{"compound": "GaRhLi2", "space_group": "No. 216", "system": "-2.4% (001) biaxial strain", "observed": "unstrained GaRhLi2 (F-43m): volume = 13.72 Å³/atom (diffraction)", "method": "HSE06", "volume [Å³ per atom]": 13.0}
{"compound": "Ag4Mg5Al", "space_group": "P4/mmm", "method": "r²SCAN", "volume [Å³ per atom]": 18.2}
{"compound": "C10H12N2O8S2", "space_group": "P-1", "system": "at 2 GPa", "observed": "C10H12N2O8S2 (P-1) at ambient pressure: volume = 10.53 Å³/atom (diffraction)", "method": "r²SCAN+rVV10", "remark": "doubtful: the cell isn't fully relaxed", "volume [Å³ per atom]": 9.2}
{"compound": "yttrium zirconate pyrochlore", "method": "r²SCAN", "volume [Å³ per atom]": 13.1}
{"compound": "Al5Co4Ta", "space_group": "No. 123", "system": "-0.5% (001) biaxial strain", "method": "r²SCAN", "volume [Å³ per atom]": 12.2}
{"compound": "YNi2Ge2", "space_group": "P4/nmm", "method": "PET-OMat-S (machine-learned potential)", "volume [Å³ per atom]": 16.0}
{"compound": "Bi2Sr3S4Te2", "space_group": "No. 166", "method": "r²SCAN+D4", "volume [Å³ per atom]": 29.7}
{"compound": "NaCuC2", "space_group": "P4/mmm", "method": "HSE06", "volume [Å³ per atom]": 17.8}
{"compound": "Sn2W5V", "space_group": "No. 115", "method": "PBEsol", "volume [Å³ per atom]": 16.2}
{"compound": "Zn4HgSeTe4", "space_group": "No. 8", "method": "MACE-MPA-0 (machine-learned potential)", "volume [Å³ per atom]": 29.8}
{"compound": "AgGe2P3", "space_group": "Cc", "method": "r²SCAN", "volume [Å³ per atom]": 20.8}
{"compound": "Cd6S2Se3Te", "space_group": "No. 8", "system": "+0.8% (001) biaxial strain", "method": "HSE06", "volume [Å³ per atom]": 29.0}
{"compound": "Rh4YSi6", "space_group": "No. 121", "method": "PBEsol", "volume [Å³ per atom]": 16.0}
{"compound": "Pd6Sc3Lu2Y", "space_group": "No. 71", "system": "ε_[001] = +1%, uniaxial", "method": "r²SCAN", "volume [Å³ per atom]": 19.2}
{"compound": "Mo4TiGe3", "space_group": "No. 139", "method": "HSE06", "volume [Å³ per atom]": 15.1}
{"compound": "VMoCr2N4", "space_group": "No. 156", "system": "ordered P3m1 structure with 9% unlike-atom pairs", "method": "PBEsol", "volume [Å³ per atom]": 8.5}